NiPt (space group R-3m, #166), biaxial ε_∥ = +1.5%, (10-10) plane by DFT (LDA) => net spin moment 0.48 μ_B/atom [lab value: unstrained NiPt (disordered, Fm-3m): saturation moment per atom = 0.25 μB (disordered, vibrating sample magnetometer)]
Mn2GeSe4 (space group Cmmm, #65), in the Mn2SnSe4 lattice by optB86b-vdW+SOC => net spin moment 0.00 μ_B/atom
hexagonal Fe3Sn, (0001) biaxial strain, ε_∥ = +2.4%, ε_⊥ = 0 by SCAN+rVV10 => net spin moment 2.01 μ_B/atom [lab value: Fe3Sn (P63/mmc): net moment = 1.7 μB/atom (at 2 K, by SQUID magnetometry, on a single crystal)]
FeCo2In2Ga2 (space group Fmmm, #69) by PBEsol+SOC (remark: doubtful: the run may have ended in a false, metastable or unconverged electronic or spin state) => net spin moment 0.13 μ_B/atom
V2Mn3Al (space group Cmmm) by r²SCAN+rVV10 (remark: doubtful) => net spin moment 0.67 μ_B/atom
TiAl3-type VPd3, applied [100]–[001] shear of +4.5% by DFT-PBEsol => net spin moment 0.08 μ_B/atom
WRuCoPt (space group Pmmm, #47), in the WRuCoNi lattice by DFT (LDA) => net spin moment 0.00 μ_B/atom
SrCaIr2Fe2Ge4 (space group C222, #21) by DFT-r2SCAN => net spin moment 0.54 μ_B/atom